Calculated properties

| compound | symmetry | case | functional | remark | result | experiment |
|---|---|---|---|---|---|---|
| CsRbAg2Se2 | P4mm | - | OFR2 | - | theoretical band-gap energy 0.76 eV | - |
| LiIrSe2 | #166 | -1.5% biaxial strain in the (11-20) plane | r2SCAN | without LO-TO splitting | highest phonon wavenumber at q = 0 (without LO–TO splitting) 214 1/cm | - |
| CuInSSe | Cc | - | r2SCAN | - | theoretical band-gap energy 0.25 eV | CuInSSe (alloy, I-42d): band gap = 1.2 eV |
| Rb$_{3}$Ag$_{3}$Sb$_{2}$ | R$\bar{3}$m | - | WC | - | theoretical E$_{g}$ (direct) 1.359 eV | - |
| Pb$_{2}$CdSnS$_{4}$ | R$\bar{3}$m | at the lattice parameters of Pb$_{2}$CdSnSe$_{4}$ | BEEF-vdW | - | theoretical band-gap energy 0.78 eV | - |
| ZrZn$_{2}$Si | P4/mmm | - | optB88-vdW | - | near-Fermi-level density of states (DOS, window half-width ≈ 0.2 eV) 0.284 states/eV per atom; mean carrier speed at the Fermi energy 7.627 10⁵ m/s | - |
| MgMoN2 | P63/mmc | +0.8% uniaxial strain along [11-20] | PBEsol | - | theoretical E$_{g}$ (direct) 1.578 eV | - |
| HfAuCuIn | F-43m | - | r2SCAN+rVV10 | - | near-Fermi-level density of states (DOS, window half-width ≈ 0.2 eV) 0.310 states/eV per atom; mean carrier speed at the Fermi energy 7.660 10⁵ m/s | - |
| Au$_{2}$In$_{2}$BiSb | P$\bar{4}$m2 | biaxially strained by +2% in the (001) plane | PBEsol | - | V/N 25.6 Å3/atom | - |
| MgZn2S3 | P-4m2 | - | r2SCAN | - | lowest Γ-point phonon frequency excluding acoustic modes (imaginary reported as negative) 58.33 1/cm; mean κ$_{lat}$ (T = 300 K) 15.65 W/mK; κ$_{ph}$(300 K) perpendicular to the c axis 18.06 W/mK; κ$_{ph}$ ∥ c at 300 K 10.85 W/mK; lattice thermal conductivity (κ$_{xx}$ + κ$_{yy}$ + κ$_{zz}$)/3 at 300 K with one isotope per element 16.41 W/mK | - |
| AlGa$_{3}$Se$_{6}$ | Cm | - | r2SCAN+SOC | - | V/N 28.1 Å3/atom | - |
| Y$_{2}$S | P6$_{3}$mc | - | r2SCAN | - | formation energy from the elements -1.52 eV atom⁻¹ | - |
| Sn$_{3}$SeS$_{5}$ | R3 | - | MS2 | doubtful: it includes the strain energy of another functional's geometry | formation energy from the elements -0.50 eV atom⁻¹ | - |
| Ba$_{2}$Ag$_{2}$SeTeF$_{2}$ | P4mm | biaxially strained by +3% in the (100) plane | PBEsol | - | lowest Γ-point phonon frequency excluding acoustic modes (imaginary reported as negative) 37.62 1/cm | - |
| Zr4C2SbS | P-6m2 | - | SevenNet-0 (machine-learned potential) | - | bulk modulus B 129 GPa | - |
| Sr$_{2}$CrO$_{2}$Cl$_{2}$ | I4/mmm | at the lattice parameters of Sr$_{2}$CoO$_{2}$Cl$_{2}$ | r2SCAN | - | mean nearest-neighbour distance 2.422 Å; ⟨d⟩ from the Cr site to its 4 NNs 2.016 Å | - |
| Mg$_{3}$CdZn$_{4}$Te$_{8}$ | P3m1 | - | PBEsol+D3 | - | m$_{e}$* 0.11 m0 | - |
| ZnHfPtPd | F$\bar{4}$3m | at the lattice parameters of MgHfPtPd | HSE06 | - | theoretical band-gap energy 0.00 eV | - |
| V$_{3}$B$_{2}$ | P4/mbm | - | PET-OMat-S (machine-learned potential) | - | V/N 9.9 Å3/atom | volume = 10.02 Å³/atom (diffraction) |
| In$_{3}$AlP$_{4}$ | I$\bar{4}$2m | - | r2SCAN | - | lattice parameter a 5.796 Å; cell length c 11.57 Å; ρ$_{calc}$ 4.232 g cm⁻³; mean nearest-neighbour distance 2.445 Å; smallest first-neighbour distance of indium 2.548 Å; maximum distance from In to its first-shell neighbors 2.565 Å | - |
| In$_{6}$GaAs$_{3}$Sb$_{4}$ | Cm | pressurized to 4 GPa | SOGGA | - | lowest Γ-point phonon frequency excluding acoustic modes (imaginary reported as negative) 19.46 1/cm | - |
| CrCo2 | Immm | - | PBEsol | - | bulk modulus B 272 GPa | - |
| MgZn4O5 | I4/mmm | +1.5% biaxial strain in the (100) plane, other dimensions held | HSE06 | - | theoretical band-gap energy 2.84 eV | Mg0.2Zn0.8O (wurtzite, P63mc): band gap = 3.58 eV (film, 300 K, UV-Vis transmittance and reflectance) |
| delta-Al3Ni2 | P-3m1 | -3% uniaxial strain along [11-20], other dimensions held | MEAM (force field) | - | lowest Γ-point phonon frequency excluding acoustic modes (imaginary reported as negative) 208.2 1/cm | - |
| YAlB | Cmcm | at the lattice parameters of YAlC | PBEsol | - | near-Fermi-level density of states (DOS, window half-width ≈ 0.2 eV) 0.573 states/eV per atom; Drude ħω_p (rms average over x, y and z) 4.833 eV; orientation-averaged ρλ product 11.47 10⁻¹⁶ Ω m² | - |
| Ta$_{2}$MoVS$_{8}$ | Pmm2 | - | LDA | - | near-Fermi-level density of states (DOS, window half-width ≈ 0.4 eV) 0.597 states/eV per atom; near-E$_{F}$ spin polarization -0.65 %; largest local spin magnetic moment μ$_{spin}$ 0.375 Bohr magnetons | - |
| SrCa$_{3}$Ge$_{4}$ | Cm | uniaxially strained by +1% along [100] | r2SCAN | - | maximum distance from Ge to its first-shell neighbors 2.610 Å; average transverse strain -0.220 % | - |
| HoCo3B2 | #191 | +3% uniaxial strain along [11-20], other dimensions held | HSE06 | - | net magnetic moment μ 0.86 μB per atom | unstrained HoCo3B2 (P6/mmm): saturation moment per atom = 1.627 μB (magnetization at 4.2 K up to 7 T) |
| ZrSn2S2Se4 | C2/m | at 2 GPa | r2SCAN+D3(BJ) | - | maximum distance from Zr to its first-shell neighbors 2.719 Å; volume strain ε$_{V}$ -5.749 % | - |
| NiSnTe$_{2}$ | R$\bar{3}$m | - | r2SCAN | - | bulk resistivity × MFP, basal plane 9.790 10⁻¹⁶ Ω m²; bulk resistivity × MFP, c direction 8.154 10⁻¹⁶ Ω m² | - |
| AgAuAl2 | P4mm | - | PBEsol | - | V/N 16.3 Å3/atom | - |
| RbKCl$_{2}$ | Fm$\bar{3}$m | - | HSE06 | - | theoretical E$_{g}$ (direct) 6.332 eV | - |